Y<sub>2</sub>ZnPd<sub>3</sub> (R-3m) was studied in PBEsol, where its mass per unit volume equals 8.620 g/cm3, its mean nearest-neighbour distance equals 2.729 Å, its unit cell dimension a equals 5.514 Å, its unit-cell parameter c equals 12.34 Å and its mean bond length between the Pd site and its 6 nearest neighbours equals 2.705 Å.
Ni6CoSb (P-6m2) was studied in r²SCAN (remark: without LO-TO splitting), where its top zone-centre optical mode equals 288 cm^-1.
Ga<sub>5</sub>P<sub>3</sub>Sb<sub>2</sub> (R3m) (+2% biaxial strain in the (11-20) plane) was studied in PBEsol (remark: without LO-TO splitting), where its top zone-centre optical mode equals 340 cm^-1.
Within PBEsol, barium lithium orthosilicate (I-42m) (remark: doubtful) is found to have a direction-averaged hole mass m<sub>h</sub> (harmonic mean) of 1.184 m₀.
monocalcium gallate (Cmcm) was studied in r²SCAN, where its mass per unit volume equals 5.580 g/cm3, its mean nearest-neighbour distance equals 2.000 Å, its unit cell dimension a equals 3.017 Å, its unit-cell edge length b equals 9.825 Å, its unit-cell parameter c equals 9.779 Å and its mean bond length between the Ga site and its 6 nearest neighbours equals 2.029 Å.
Within N12, Cd<sub>2</sub>Hg<sub>3</sub>STe<sub>4</sub> (Cm) (-0.8% uniaxial strain along [010]) (remark: without LO-TO splitting) is found to have a top zone-centre optical mode of 249 cm^-1.
InGaBP3 (P3m1) (-3% uniaxial strain along [0001], other dimensions held) was studied in GW (G0W0@PBEsol), where its theoretical minimum direct band gap equals 0.680 eV.
Within PBEsol, B<sub>4</sub>PAs<sub>2</sub>Sb (Pmm2) (-0.5% biaxial strain in the (100) plane) is found to have a volume per atom of 14.0 Å³ per atom.
Hf<sub>2</sub>TiN<sub>3</sub> (I4/mmm) was studied in PBEsol, where its volume per atom equals 10.8 Å³ per atom.
Within LDA, HfPdZn<sub>2</sub> (F-43m) is found to have a B<sub>0</sub> of 157 GPa.
Within r²SCAN, Ti<sub>3</sub>PtN (Pmmm) is found to have an electronic DOS in a window of about ±0.2 eV centered on the Fermi energy of 0.771 states/eV per atom.
NiCu2 (P-3m1) (+2.25% uniaxial strain along [11-20], other dimensions held) was studied in SCAN, where its electronic DOS in a window of about ±0.2 eV centered on the Fermi energy equals 0.585 states/eV per atom and its average band velocity magnitude at E<sub>F</sub> equals 4.890 10⁵ m/s.
AlSc<sub>4</sub>Zr (P4/mmm) was studied in PBEsol, where its lowest zone-center optical phonon frequency (negative if imaginary) equals 83.97 cm^-1, its ab-plane electron-phonon resistivity at 300 K equals 63.66 μΩ-cm, its phonon-limited electrical resistivity ρ<sub>c</sub> at 300 K equals 81.55 μΩ-cm, its e-ph coupling constant equals 0.455 and its electron MFP at 300 K equals 2.481 nm.
CoCu2Al3 (C2/m) was studied in HSE06, where its theoretical band gap E<sub>g</sub> equals 0.00 eV.
KAuS (Pnma) was studied in rev-vdW-DF2 (remark: doubtful: it includes the strain energy of another functional's geometry), where its formation energy equals -0.79 eV atom⁻¹.
Within r²SCAN, Ti4TaCo3 (P4/mmm) (-0.8% uniaxial strain along [110]) is found to have an average strain perpendicular to the loading direction of 0.312 %.
Within PET-OMat-S (machine-learned potential), TiRuFeGe (F-43m) (+1.5% uniaxial strain along [001]) is found to have a volume per atom of 13.3 Å³ per atom.
YInCO (P6<sub>3</sub>mc) was studied in r²SCAN (remark: without LO-TO splitting), where its top zone-centre optical mode equals 578 cm^-1.
Sr3BN3 (P4/mmm) was studied in WC, where its theoretical minimum direct band gap equals 0.483 eV.
Within HSE06, AlB<sub>3</sub>P<sub>2</sub>As<sub>2</sub> (P3m1) (+2% biaxial strain in the (0001) plane, other dimensions held) (remark: without LO-TO splitting) is found to have a top zone-centre optical mode of 761 cm^-1.
Within HSE06+BSE, ScGaAl<sub>2</sub>N<sub>4</sub> (P-42m) is found to have an index of refraction at 589 nm (excitons included) of 2.435.
AuInAg (R-3m) was studied in PBEsol, where its electronic DOS in a window of about ±0.2 eV centered on the Fermi energy equals 0.350 states/eV per atom.
Within r²SCAN, BaCdOSe (P63mc) (+0.75% biaxial strain in the (0001) plane) is found to have a static ε<sub>r</sub> of 11.3.
nickel monotelluride (R-3m) (+2% uniaxial strain along [1-100], other dimensions held) was studied in r²SCAN-L, where its electronic DOS in a window of about ±0.2 eV centered on the Fermi energy equals 0.718 states/eV per atom and its average band velocity magnitude at E<sub>F</sub> equals 4.739 10⁵ m/s.
Within PBEsol, In<sub>3</sub>AlP<sub>3</sub>Sb (Cm) is found to have a modulus of rigidity (Hill average) of 30.11 GPa, a Hill-averaged Young's modulus of 77.81 GPa, a Poisson's ratio from the Hill-averaged bulk and shear moduli of 0.292, a Vickers hardness H<sub>V</sub> from an empirical formula of 4.547 GPa, a v<sub>L</sub> (polycrystal) of 4.680 km/s and a polycrystalline shear wave velocity of 2.537 km/s.
Within PBEsol, Hf<sub>2</sub>Rh<sub>6</sub>C (Fm-3m) is found to have a lowest zone-center optical phonon frequency (negative if imaginary) of 97.72 cm^-1, an e-ph coupling constant of 0.258 and an electron MFP at 300 K of 6.663 nm.
Within GFN1-xTB (tight binding), Ga<sub>3</sub>AlPBiAs<sub>2</sub> (Pm) is found to have a modulus of rigidity (Hill average) of 21.55 GPa, a Hill-averaged Young's modulus of 56.73 GPa, a largest normal-mode wavenumber at the simulation cell's Brillouin-zone center of 317.2 cm^-1, a Poisson's ratio from the Hill-averaged bulk and shear moduli of 0.317, a v<sub>L</sub> (polycrystal) of 4.018 km/s and a polycrystalline shear wave velocity of 2.082 km/s.
Within rVV10, ZrPtS<sub>3</sub>Te (P3m1) is found to have a volume per atom of 23.4 Å³ per atom.
Ta4CN3 (Pm) was studied in LDA, where its electronic DOS in a window of about ±0.2 eV centered on the Fermi energy equals 0.416 states/eV per atom.
chalcopyrite AgGaS2 (I-42d) (+1.5% biaxial strain in the (110) plane) was studied in r²SCAN (remark: without LO-TO splitting), where its top zone-centre optical mode equals 351 cm^-1. Measurements on unstrained AgGaS2 (I-42d) find a highest zone-centre phonon of 368 cm⁻¹ (a transverse E mode).
Within SevenNet-0+D3(BJ) (machine-learned potential), In<sub>2</sub>BiSbS<sub>2</sub> (Cm) (-3% uniaxial strain along [010]) is found to have an energy relative to the unstrained structure of 1.528 meV per atom and a uniaxial tensile stress (negative in compression) of -0.645 GPa.
zirconium(III) nitride (P-62m) was studied in SevenNet-0 (machine-learned potential), where its formation energy equals -1.42 eV atom⁻¹. Experiment gives ZrN (Fm-3m) a formation enthalpy of -365.3 kJ/mol, or -1.893 eV/atom (298 K, NIST-JANAF thermochemical tables).